DFT results

Calculations on HfZrSe4 (C2/m) with PBE+D3(BJ) (remark: doubtful: the gap is so narrow that the bands may be crossed or inverted) yield a computed minimum vertical band gap of 0.123 eV. Calculations on Sb substituting for Te in In2CTe (R3m) (1 in 7) with GGA-PBEsol yield a substitution energy of 0.85 eV. With LAK, we obtain for a neutral Sn vacancy in SnP3 (R-3m) (32-atom cell, Sn-rich) (remark: doubtful: it includes the strain energy of another functional's geometry) a defect formation energy of -0.02 eV. With PET-OMAD-S+D3(BJ) (machine-learned potential), we obtain for In2PAs (P3m1) a compression modulus of 64 GPa. With r²SCAN, we obtain for CdInGaSe4 (I-4) a computed electronic band gap of 1.66 eV. With PBE+D3(BJ), we obtain for W3MoSe4Te3S (Pm) a mh* (harmonic average over directions) of 1.113 mₑ and an energy relative to the composition-weighted average of W3MoSe4Te4 and W3MoSe4S4 in their Pm forms of 12.08 meV per atom. With r²SCAN+rVV10, we obtain for ZnHgTe2(11-20) (R3m) (t_film = 4.5 Å) an ionization potential of 5.42 eV. With r²SCAN, we obtain for chromium disilicide(1 1 0) (I4/mmm) (t_film = 10.8 Å) (remark: doubtful: it includes the strain energy of another functional's geometry) a surface energy γ of 2.17 J/m². With GGA-PBEsol, we obtain for a (001) thin film of sodium hexafluoroarsenate (thickness ≈ 8 Å, indices referred to the ordered cell, Br substituted for the outermost F) an ionization potential of 7.41 eV. With GGA-PBE, we obtain for InGa2AlP4 (C2) a formation energy of -0.42 eV per atom. Calculations on Nb substituting for V in TaV4Mo (F-43m) (1 in 16) with GGA-PBE (remark: doubtful: the average over energy may be far from the value at the Fermi level itself, and can even change the other way) yield a density of electronic states g(E) within roughly 0.4 eV on either side of the Fermi level of 0.688 states/eV per atom. Calculations on Al2PSb(11-20) (R3m) (t_film = 16.6 Å) with PBE0@PBE yield a computed minimum vertical band gap of 2.183 eV. Calculations on the neutral V_{Mn} defect in manganese(II) selenide (R-3m) (28-site supercell) with GGA-PBE (remark: doubtful: the moment doesn't fit the electron count, so bands are partly filled on this k-mesh) yield a M_tot per cell of 3.803 μ_B and a highest spin moment of any atom of 4.144 μ_B. Calculations on In5GaAl3Sb3As6 (P31m) with PET-OMAD-S (machine-learned potential) yield an atomic volume of 27.8 Å^3/atom. With GGA-PBE, we obtain for ZnSiN2 (P3m1) a computed electronic band gap of 0.64 eV. Calculations on AgInSn(11-20) (P3m1) (t_film = 8.7 Å) with GGA-PBEsol yield a computed electronic band gap of 0.00 eV. Calculations on a sheet of BaSnF4 (P4/nmm) (1 layer) with RPBE+D3 yield a computed minimum vertical band gap of 4.557 eV. Measurements on NaH (Fm-3m) find a bulk modulus of 19 GPa (NaCl). Calculations on B1 sodium hydride with r²SCAN+D3(BJ) yield a compression modulus of 26 GPa. When bulk YNbO4 (C2/c) is measured, the optical gap is 4.3 eV (luminescence excitation spectrum). With PBE0@PBE, we obtain for yttrium niobate(0 0 1) (P2/c) (t_film = 13.1 Å) a computed electronic band gap of 6.14 eV. Calculations on the (10-10) surface of Mg2Pb (P-3m1) (14.7 Å film) with GGA-PBEsol yield a computed electronic band gap of 0.00 eV. With r²SCAN, we obtain for SnGeSi(11-20) (P3m1) (H-terminated 6.2 Å slab) an electron affinity of 3.20 eV. Calculations on a sheet of BiSb7Te12 (R3m) (1 layer) with HSE03 yield an ionization potential of 5.09 eV. Calculations on Mg2Ag (I4/mmm) with GGA-PBEsol yield a density of electronic states g(E) within roughly 0.2 eV on either side of the Fermi level of 0.264 states/eV per atom, a mean magnitude of the group velocity on the Fermi surface of 11.77 10⁵ m/s, a Hill shear modulus of 27.20 GPa, an E_Hill of 69.89 GPa, an elastic modulus C11 of 81.94 GPa and an elastic modulus C12 of 47.78 GPa. Experimentally, the (111) surface of Pd (Fm-3m) has a work function of 5.44 eV ((111) face). Calculations on palladium(1 1 1) (t_film = 17.9 Å) with WC yield a work function φ of 5.34 eV.